{"formula": "In4Se3S", "sg": "P2/m", "xc": "HSE12s", "calculated VBM–CBM gap [eV]": 1.43}
{"formula": "AgGaP2S6", "sg": "C2", "case": "2D slab, layer number N = 1", "xc": "N12-SX", "calculated VBM–CBM gap [eV]": 2.46}
{"formula": "HgInPSe (11-20)", "sg": "R3m", "case": "10.5 Å thick", "xc": "HSE06", "calculated VBM–CBM gap [eV]": 1.45}
{"formula": "Ir2PtNiAl4 (110)", "sg": "P4mm", "case": "4.2 Å thick", "xc": "r2SCAN+rVV10", "calculated VBM–CBM gap [eV]": 0.00}
{"formula": "Ir5Rh4 (100)", "sg": "I4/mmm", "case": "12.1 Å thick", "xc": "HISS", "calculated VBM–CBM gap [eV]": 0.00}
{"formula": "distrontium divanadate (Sr2V2O7)", "sg": "C2/m", "case": "(110) face, 11.8 Å thick", "observed": "bulk Sr2V2O7 (P-1): band gap = 2.97 eV (powder, UV-visible absorption edge)", "xc": "HSE06", "calculated VBM–CBM gap [eV]": 5.13}
{"formula": "RuPSe", "sg": "P21/c", "case": "(010) surface, 5.9 Å film", "xc": "sX-LDA", "calculated VBM–CBM gap [eV]": 0.37}
{"formula": "In5AsSb4 (11-20)", "sg": "R-3m", "case": "4.2 Å thick", "xc": "HSE06", "calculated VBM–CBM gap [eV]": 0.00}
{"formula": "Ag4SnSe5", "case": "(001)-oriented film, around 8 angstroms thick, outermost tin swapped out for titanium", "xc": "HSE06", "calculated VBM–CBM gap [eV]": 0.00}
{"formula": "Co4Ni3", "sg": "P63/m", "case": "(0001) surface, 7.9 Å film", "xc": "HSEsol", "calculated VBM–CBM gap [eV]": 0.00}
{"formula": "Fe2CoB2 (101)", "sg": "P4/mbm", "case": "6.3 Å thick", "xc": "HSE06", "calculated VBM–CBM gap [eV]": 0.00}
{"formula": "Hf6CuAs2", "sg": "P-62m", "case": "(10-10) surface, 6.3 Å film", "xc": "HSE06", "calculated VBM–CBM gap [eV]": 0.00}